Computed values

Within PET-OMAD-S (machine-learned potential), ScVO4 (Cmcm) is found to have a V/N of 12.9 A^3/atom. Experiment gives ScVO4 (I41/amd) a volume of 11.79 Å³/atom (296 K, diffraction).

Within LDA, LiCu2Si (Fm-3m) is found to have a lowest ω_opt(Γ) (< 0 if imaginary) of 148.2 cm⁻¹.

BaPdGe3 (I4mm) (-3% uniaxial strain along [110]) was studied in optB88-vdW, where its V/N equals 22.4 A^3/atom.

Within TM, tetragonal CaSc₂Ni₃ (P4/mmm) is found to have a DOS within ~0.2 eV of E_F of 0.691 states/eV per atom.

tetragonal Ti₄AuCu (P4/mmm) was studied in OFR2 (remark: doubtful: it includes the strain energy of another functional's geometry), where its ΔE_f equals -0.24 eV per atom.

hexagonal Nb₂CSb (P6₃/mmc) (same cell size and shape as Hf₂CSb) was studied in AM05, where its DOS within ~0.2 eV of E_F equals 0.698 states/eV per atom.

Within r²SCAN, orthorhombic AuCNS (Pnnm) (remark: doubtful) is found to have a reciprocal of the direction-averaged inverse hole effective mass of 0.819 m_e.

SrO4Cl2 (Ccce) was studied in r2SCAN+D3(BJ), where its V/N equals 15.6 A^3/atom. Experimentally, it has a volume of 16.28 Å³/atom (293 K, diffraction).

Within vdW-DF-cx, tetragonal KTl₂NbSe₄ (I4̄2m) (remark: doubtful) is found to have an average electron effective mass of 0.97 m_e.

Within PET-MAD-S 1.6 (machine-learned potential), rhombohedral TlScF₆ (R3̄) (+2.4% strain applied along the [0001] axis) is found to have a V/N of 15.2 A^3/atom.

Within BEEF-vdW, Ba2InO3Cl (P4/nmm) is found to have a V/N of 20.2 A^3/atom.

trigonal LiLaAg₂P₂ (P3̄m1) was studied in vdW-DF2, where its calculated energy band gap equals 0.46 eV.

Within PET-OMat-S (machine-learned potential), orthorhombic CoVO₃ (Cmcm) (remark: without LO-TO splitting) is found to have a highest optical phonon frequency at Γ of 928 cm⁻¹.

Within r2SCAN+D3(BJ), cubic MgYZnGa (F4̄3m) (same cell size and shape as MgYAuGa) is found to have a DOS within ~0.2 eV of E_F of 0.231 states/eV per atom, a Fermi-surface average of v_F of 6.339 10⁵ m/s, a direction-averaged Drude plasma frequency of 4.371 eV and a ρ × λ (directional average) of 21.50 10⁻¹⁶ Ω m².

Within SevenNet-0 (machine-learned potential), monoclinic Pb₂Sb₂O₇ (C2/m) (same cell size and shape as Ca₂Sb₂O₇) (remark: without LO-TO splitting) is found to have a highest optical phonon frequency at Γ of 846 cm⁻¹.

Within PBEsol, cubic ordered Mg₀.₅Zn₀.₅Sc (Fm3̄m) is found to have an elastic stiffness coefficient c44 of 63.02 GPa, a direction-averaged Drude plasma frequency of 2.973 eV, a ρ × λ (directional average) of 15.16 10⁻¹⁶ Ω m², a Hill-averaged Poisson ratio of 0.251, a longitudinal sound speed in the polycrystalline material of 5.561 km s⁻¹ and a v_t (polycrystal) of 3.208 km s⁻¹.

Within TASK, CdHg3Zn4Se8 (P3m1) (on the lattice of CdHg3Zn4S8) is found to have a calculated direct gap E_g,dir of 0.986 eV.

tetragonal ordered MgS₀.₅Se₀.₅ (I4̄2d) was studied in TPSS, where its calculated direct gap E_g,dir equals 3.112 eV.

Within TPSS, tetragonal ordered AlP₀.₈Sb₀.₂ (I4̄) is found to have a reciprocal of the direction-averaged inverse hole effective mass of 0.351 m_e.

orthorhombic TiAu₅ (Cmmm) was studied in HISS, where its magnetic moment equals 0.19 Bohr magnetons per atom.

layered LiNbO₂ (+2% equibiaxial strain in (101̄0), other strain components zero) was studied in HSE06, where its calculated energy band gap equals 2.26 eV.

Within PET-MAD-S 1.6 (machine-learned potential), rhombohedral BaBiO₃ (+2.25% equibiaxial strain in (112̄0), other strain components zero) (remark: doubtful: the cells may differ in a second way, such as a distortion that only some of them made, so their differences needn't come from the stated change) is found to have a lowest ω_opt(Γ) (< 0 if imaginary) of 51.71 cm⁻¹.

Within PBEsol, Rb2MgCl4 (I4/mmm) is found to have a ΔE_f of -2.01 eV per atom.

Within WC, Ba2MgAu (Amm2) is found to have a calculated energy band gap of 0.00 eV.